With DFT-r2SCAN, we obtain for orthorhombic NiVTe<sub>2</sub> in Pmna, #53 a mean atomic volume of 23.1 Å^3/atom.
With DFT-r2SCAN, we obtain for trigonal ScHfN in P3m1, #156 a modulus of rigidity of 73 GPa and a Young's modulus of 186 GPa.
With r2SCAN+rVV10, we obtain for tetragonal Sr<sub>2</sub>CeTi<sub>2</sub>O<sub>7</sub> in I4/mmm, #139 a ρ<sub>calc</sub> of 5.64 g cm⁻³, a formation energy with respect to competing phases of 16 meV/atom, an atomization energy per atom of 6.63 eV/atom and an electronic density of states at the Fermi level N(E<sub>F</sub>) of 0.50 per eV per atom.
With DFT-r2SCAN, we obtain for orthorhombic KAs in P2<sub>1</sub>2<sub>1</sub>2<sub>1</sub>, #19 a calculated energy band gap of 1.00 eV.
With DFT-r2SCAN, we obtain for monoclinic Rb<sub>4</sub>TlBi(IO<sub>3</sub>)<sub>10</sub> in C2, #5 a mean atomic volume of 17.3 Å^3/atom.
Calculations on Bi2Ga4O9 in Pbam with G0W0@r2SCAN, before the exciton yield a one-shot GW bandgap before subtracting the exciton binding energy of 4.94 eV.
Calculations on monoclinic Ba<sub>3</sub>LaO<sub>4</sub> in C2/m, #12 with DFT-r2SCAN yield a ρ<sub>calc</sub> of 6.40 g cm⁻³, a formation energy with respect to competing phases of 25 meV/atom, an atomization energy per atom of 5.54 eV/atom and an electronic density of states at the Fermi level N(E<sub>F</sub>) of 0.23 per eV per atom.
With band alignment (HSE06, as a correction to r2SCAN+rVV10), we obtain for monoclinic RbAu(SeO<sub>4</sub>)<sub>2</sub>(001) surface in C2/m, #12 (against: CdTe) a conduction-band discontinuity ΔE<sub>C</sub> with respect to CdTe (HSE06 hybrid functional) of 0.08 eV, a HSE06 valence band offset (hole barrier) from CdTe of 1.47 eV and a barrier height min(Φ<sub>e</sub>, Φ<sub>h</sub>) from CdTe at the HSE06 level of 0.08 eV.
With r2SCAN+U, we obtain for Ca16Cr15VO48 in P-1 a ρ<sub>calc</sub> of 4.42 g cm⁻³ and a formation energy with respect to competing phases of 47 meV/atom.
Calculations on orthorhombic La<sub>2</sub>CuInS<sub>5</sub> in Pnma, #62 with DFT-r2SCAN yield a net magnetic moment μ of 0.00 μ_B/atom.
With DD-r2SCANH with spin-orbit coupling, we obtain for orthorhombic BaBiO(BO<sub>3</sub>) in Pnma, #62 a lowest direct band-to-band transition energy minus band gap in DD-r2SCANH of 0.15 eV.
Calculations on orthorhombic Ga<sub>2</sub>VO<sub>4</sub> in Imma, #74 (element: V) with PBEsol+U+V (U and V by linear response) yield a largest magnetic moment on any atom calculated with PBEsol+U+V of 2.22 Bohr magnetons.
With the study of a defect (r2SCAN, against HSE06's band edges), we obtain for vanadium on the Te site in rhombohedral Si<sub>19</sub>Te<sub>8</sub> in R3c, #161 an E<sub>form</sub> (mid-gap Fermi level, growth conditions favoring the defect) of 2.93 eV.
Calculations on the (100) surface plane of cubic calcium metaniobate (CaNb<sub>2</sub>O<sub>6</sub>) in Pm-3, #200 with band alignment in G0W0 (on r2SCAN's bands) (remark: about 0.8 eV more on a face of like energy; a learned potential puts a cut that couldn't be used 0.11 J/m² lower; the crystal distorts in a learned potential) yield a quasiparticle ionisation energy (IE) from G_0W_0 of 7.74 eV and a one-shot GW electron affinity at the most stable facet of 4.34 eV.
With DFT-r2SCAN, we obtain for KAu3In4 in P4/mmm a calculated energy band gap of 0.00 eV.
Calculations on trigonal Ta<sub>2</sub>W<sub>3</sub>Mo<sub>4</sub> in P-3m1, #164 with DFT-r2SCAN yield a weighted surface energy of the Wulff shape of 3.28 J/m2, a Wulff area fraction of the main facet family of 33 %, an equilibrium morphology flatness of 1, an elongation of the equilibrium morphology of 1.04, a Wulff shape sphericity Ψ of 0.96 and an E<sub>f</sub> of a 5 nm nanoparticle of 0.345 eV/atom.
With r2SCAN+rVV10, we obtain for tetragonal Zr<sub>2</sub>CoCuSn<sub>2</sub> in I-42d, #122 a mean atomic volume of 19.2 Å^3/atom.
Calculations on TaIrSi in Pnma with DFT-r2SCAN yield a mean atomic volume of 14.7 Å^3/atom. In experiments on it, the volume is 14.64 Å³/atom (diffraction).
Calculations on orthorhombic CeIr<sub>3</sub>Si<sub>2</sub> in Imma, #74 with DFT-r2SCAN yield a mean atomic volume of 16.4 Å^3/atom. As measured, it has a volume of 16.33 Å³/atom (diffraction).
Calculations on interstitial F in ilmenite-type LiNbO3 in R-3 with DFT-r2SCAN yield a V(host + one F atom) − V(host) of 7.7 Å3 and a F-induced change in net cell magnetic moment (one atom added) of 1 Bohr magnetons.
With DFT-r2SCAN, we obtain for hexagonal BaYPd<sub>8</sub>B<sub>2</sub> in P6/mmm, #191 a calculated energy band gap of 0.00 eV.
With DFT-r2SCAN, we obtain for the (212) surface of MnAl2Si in P42nm (no spin) (remark: may be polar) a surface energy σ of 1.77 J/m2.
Calculations on triclinic SiAs<sub>4</sub>Se<sub>8</sub> in P-1, #2 with r2SCAN+rVV10 yield a K<sub>0</sub> of 17 GPa.
With r2SCAN+rVV10, we obtain for hexagonal MgAuGa in P-62m, #189 a net magnetic moment μ of 0.00 μ_B/atom.
Calculations on Br<sub>i</sub> in tetragonal Sr<sub>2</sub>Fe<sub>2</sub>OSe<sub>2</sub>F<sub>2</sub> in I4/mmm, #139 with DFT-r2SCAN (remark: with one Se atom pushed out of its site, with the framework broken) yield a Br–host binding energy for a single guest atom of -2.33 eV.
With r2SCAN+U, we obtain for monoclinic Zn<sub>16</sub>VW<sub>7</sub>O<sub>32</sub> in C2, #5 a mean atomic volume of 13.1 Å^3/atom.
With DFT-r2SCAN, we obtain for NiAs-type BaO in P63/mmc a heat of formation of -2.75 eV/atom. Measurements on BaO (Fm-3m) find a formation enthalpy of -133 kcal/mol, or -2.88 eV/atom (298 K).
Calculations on monoclinic Nb<sub>2</sub>Te<sub>2</sub>Se(10-1) surface in P2<sub>1</sub>/m, #11 with r2SCAN+rVV10 yield a surface energy σ of 0.35 J/m2.
Calculations on rhombohedral AgTaWO<sub>6</sub> in R3, #146 with r2SCAN+rVV10 yield a mean atomic volume of 12.7 Å^3/atom.
Calculations on cubic Co<sub>7</sub>Si<sub>16</sub>As(331) surface in Fm-3m, #225 (no spin) with DFT-r2SCAN yield a surface energy σ of 1.53 J/m2.
With DFT-HSE06, we obtain for CaBiMg28Cr2O32 in Cm (remark: the magnetic order is undecided) a net magnetic moment μ of 0.02 μ_B/atom.
Calculations on cubic cesium hexachlorogermanate (Cs<sub>2</sub>GeCl<sub>6</sub>) in Fm-3m, #225 with DFT-r2SCAN yield a ρ<sub>calc</sub> of 3.32 g cm⁻³, a formation energy with respect to competing phases of -52 meV/atom and an atomization energy per atom of 3.11 eV/atom. In experiments on it, the density is 3.45 g/cm³ ((NH4)2PtCl6 type, single crystal).